KCr5O8 [C2/m, No. 12]
functional: r²SCAN+U
hole mass (along b): 4.6 m_e
hole mass (at 6° from the normal to the ab plane): 5.2 m_e
hole mass (at 6° from a): 11 m_e

Ag2MgCr2O8 [Amm2, No. 38]
functional: DFT-r2SCAN
nearest neighbours (Cr–O): 1.61 Å
nearest neighbours (Mg–O): 1.95 Å
nearest neighbours (Ag–O): 2.29 Å

Ba2Sr2Pd [P4/mmm]
functional: DFT-r2SCAN
permittivity at 633 nm (ε1): -8.2
permittivity at 633 nm (ε2): 7.3

Sr3Po2Se [P-3m1, No. 164]
functional: r²SCAN shifted to the HSE06 gap + SOC
refractive index at long wavelengths: 2.49
electronic permittivity: 6.19
refractive index at 589 nm: 2.92
birefringence at long wavelengths: 0.014
birefringence at 589 nm: 0.044
onset of direct absorption at 1 per μm: 2.08 eV

BaCa(SO4)2 [P-3m1]
functional: r²SCAN shifted to the HSE06 gap
refractive index at long wavelengths: 1.57
electronic permittivity: 2.45
refractive index at 589 nm: 1.58
birefringence at long wavelengths: 0.015
birefringence at 589 nm: 0.015
Abbe number: 77

ZrNi15Si4 [P4/mmm, No. 123]
functional: DFT-r2SCAN
colour CIELAB (L*): 84
colour CIELAB (a*): -1
colour CIELAB (b*): 8
colour CIELAB (C*): 8

Sr(SH)Cl [C2/m, No. 12]
functional: r²SCAN+rVV10 shifted to the HSE06 gap
refractive index at long wavelengths: 1.72
electronic permittivity: 2.97
refractive index at 589 nm: 1.75
birefringence at long wavelengths: 0.025
birefringence at 589 nm: 0.030
Abbe number: 33

Tl2AgSbBr6 [P21/c]
functional: r²SCAN+rVV10
band centre from the valence band top (filled shells, Sb 5s): -8.19 eV
electrons per atom (filled shells, Sb 5p): 2.1
electrons per atom (filled shells, Br 4p): 5.4
band centre from the valence band top (filled shells, Br 4p): -2.64 eV

RaCuSi2O6 [I4/mmm, No. 139]
functional: DFT-r2SCAN
mean electron mass: 49.00 m_e

TbErO2(O2) [Cm, No. 8]
functional: DFT-HSE06
remark: 4f levels left out
calculated least direct gap: 5.97 eV

Cs2TeF7 [C2/c]
functional: DFT-r2SCAN
net moment: 0.0 μB/atom

C18H32N4O4 [P-1]
functional: r²SCAN+rVV10
nearest neighbours (H–N): 1.02 Å
nearest neighbours (C–H): 1.09 Å
nearest neighbours (C–O): 1.23 Å
nearest neighbours (C–N): 1.33 Å

RbYbHfF7 [Cmcm, No. 63]
functional: DFT-r2SCAN
states at the Fermi level: 0.096 per eV per atom

Zr3TaCo8 [R3m, No. 160]
functional: DFT-r2SCAN
log moment slope with log volume: 1.70
hydrostatic bulk modulus: 181 GPa

Cs2PbBr2F2 [I4/mmm]
functional: r²SCAN + SOC
r2SCAN gap with the coupling: 2.77 eV

ordered Cs0.5K0.5YbP [P4mm, No. 99]
functional: r²SCAN+rVV10
mean Bader charge (Cs): 0.63 e
mean Bader charge (K): 0.74 e
mean Bader charge (Yb): 1.32 e
mean Bader charge (P): -2.00 e

CsNaAsH [P3m1, No. 156]
functional: DFT-HSE06
calculated band gap: 1.7 eV

Yb2Au2Pb [P4/mbm, No. 127]
functional: DFT-r2SCAN
shear modulus: 26.3 GPa
Young's modulus: 69.7 GPa
Poisson ratio: 0.32
density: 13 g/cm³
hydrostatic bulk modulus: 65.9 GPa
universal anisotropy index: 0.35

C38H18O12S2 [P-1]
functional: r²SCAN+rVV10
distance to the next valence band: 0.00 eV

NpMoO4 [Cmmm]
functional: r²SCAN+U
mean Bader charge (Np): 2.70 e
mean Bader charge (Mo): 2.07 e
mean Bader charge (O): -1.19 e

Li6NBr3 [Ibca, No. 73]
functional: DFT-r2SCAN
volume: 19 Å³/atom
measured: Li6NBr3 (Fm-3m): volume 17.59 Å³/atom (diffraction)

KFe2(PO4)2 [P21/c, No. 14]
functional: DFT-HSE06
sizes of the largest moments within atomic spheres (Fe): 4.09 μB

Mg2FeNb2O8 [C2/c, No. 15]
functional: r²SCAN+U
electron density of states mass: 4.7 m_e
effective density of conduction states at 300 K: 2.5e+20 per cm³
distance to the next conduction band of its spin: 0.00 eV
distance to the conduction bottom of the other spin: 0.17 eV
hole mass: 28 m_e
hole density of states mass: 9.9 m_e

Na3Ho2ErS6 [C2/m]
functional: DFT-r2SCAN
hole mass (along a): 0.72 m_e
hole mass (along b): 0.72 m_e
hole mass (normal to the ab plane): 3.2 m_e